TbTaO4 (C2/c): theory against experiment

### Band gap
| source | value | notes |
|---|---|---|
| HISS | 5.84 eV | calculated |
| r²SCAN | 0.51 eV | calculated |
| HSE06 | 4.56 eV | calculated |
| HSE12 | 5.32 eV | calculated |
| experiment | 4.0 eV | optical transmittance |